Simulation summary

sodium niobate (P4mm) was studied in GGA-PBEsol, where its ⟨ε∞⟩ equals 5.413, its polarization-averaged long-wavelength refractive index equals 2.327 and its birefringence (ne − no) equals -0.220.
Within SevenNet-0 (machine-learned potential), Ni2PdTiGe2 (P4mm) (remark: without LO-TO splitting) is found to have a highest optical phonon frequency at Γ of 250 cm-1.
CsAgO2 (Pmmm) was studied in SCAN, where its cell volume per atom equals 19.5 A^3/atom.
BiBa2Rb2Sb (P-4m2) was studied in r2SCAN+D3(BJ)-ATM (remark: doubtful), where its hole conductivity effective mass (directional harmonic mean) equals 1.192 mₑ.
V2O5 (Fdd2) was studied in GGA-PBEsol (remark: doubtful), where its unit-cell parameter a equals 10.03 angstrom and its unit-cell edge length c equals 5.832 angstrom.
boron nitride (P-6m2) (+1.5% [0001] uniaxial strain) was studied in DD-PBE0, where its calculated lowest direct bandgap equals 6.728 eV. Experiment gives BN (hexagonal (layered), P63/mmc) a smallest direct gap of 6.42 eV (film, 300 K, photocurrent excitation spectroscopy).
Within MACE-MPA-0 (machine-learned potential), lithium perrhenate (I-4) (remark: doubtful) is found to have a cell volume per atom of 26.6 A^3/atom. Experiment gives LiReO4 (P-1) a volume of 14.47 Å³/atom (diffraction).
PtPdBa8P2 (C2/m) was studied in r²SCAN, where its DOS near EF (about ±0.4 eV) equals 0.665 states/eV per atom and its max. Γ phonon freq. (computed cell) equals 211.4 cm-1.
Within r²SCAN, ZnCdSSe (P3m1) is found to have a min. optical phonon freq. at Γ (imag. as negative) of 25.90 cm-1, a ⟨ε∞⟩ of 5.868 and a polarization-averaged long-wavelength refractive index of 2.422.
ordered Mg0.5Zn0.5O (P4/nmm) ([100] axis strained by +3%, remaining dimensions unchanged) was studied in revM11, where its calculated energy gap equals 9.69 eV. In the lab, Mg0.5Zn0.5O (alloy) shows a band gap of 4.5 eV (film, metastable solid solution).
Within PET-OMat-S (machine-learned potential), AlPd2Fe2 (R-3m) (fixed Fe2Co2Al cell) is found to have a min. optical phonon freq. at Γ (imag. as negative) of 202.8 cm-1.
Within PBEsol on HSE06 bands + SOC, Ti2Pt2GeSi (R3m) is found to have a one-third of the trace of the hole mobility tensor at 300 K of 74.16 cm² V⁻¹ s⁻¹, a μh (⊥ c, 300 K) of 77.66 cm² V⁻¹ s⁻¹, a μh,c (300 K) of 67.15 cm² V⁻¹ s⁻¹, a μh along the stress axis at 300 K of 67.15 cm² V⁻¹ s⁻¹ and a mean transverse hole mobility μh (⊥ loading axis, T = 300 K) of 77.66 cm² V⁻¹ s⁻¹.
Within r2SCAN+D3(BJ), Na2Ag2SeTe (P-6m2) (remark: doubtful: it includes the strain energy of another functional's geometry) is found to have a ΔEf of -0.64 eV/atom.
barium thioaluminate (I422) was studied in SG4, where its Hill shear modulus equals 20.90 GPa, its aggregate Young's modulus Y (VRH) equals 52.41 GPa, its C11 equals 57.38 GPa, its C12 equals 17.69 GPa and its C13 equals 18.31 GPa.
ordered HfZn0.5Cd0.5 (P4/mmm) (fixed Hf2ZnIn cell) was studied in LDA, where its DOS near EF (about ±0.2 eV) equals 0.943 states/eV per atom and its mean carrier speed at the Fermi energy equals 3.763 10⁵ m/s.
CsRb2Br3 (P-3m1) was studied in PET-MAD-S 1.6 (machine-learned potential), where its bulk modulus B equals 12 GPa.
Ni6Y2B (Fm-3m) was studied in HSEsol, where its calculated energy gap equals 0.00 eV.
Within MACE-MPA-0 (machine-learned potential), Sc2BaKO6 (P4/mmm) is found to have a cell volume per atom of 15.0 A^3/atom.
KHBrI (Pm) was studied in r²SCAN, where its calculated lowest direct bandgap equals 4.498 eV.
Within SCAN, Pd2In3 (P-3m1) (-2.4% biaxial strain in the (0001) plane, other dimensions held) (remark: doubtful: the k-mesh, or the interpolation on it, may be too coarse) is found to have an elastic strain energy of 23.35 meV atom⁻¹ and an average in-plane normal stress (+ tensile, − compressive) of -7.570 GPa.
Within r²SCAN, B3 aluminum phosphide is found to have a cell volume per atom of 20.6 A^3/atom.
Within AM05, YInSc2Te2 (P4mm) is found to have a DOS near EF (about ±0.4 eV) of 0.881 states/eV per atom.
Ta2BaAs2O11 (R-3m) (under biaxial strain of +1.2% in the (11-20) plane) was studied in r²SCAN, where its cell volume per atom equals 15.8 A^3/atom.
La2Pt4ZnAg3 (C222) was studied in HSE, where its cell volume per atom equals 20.6 A^3/atom.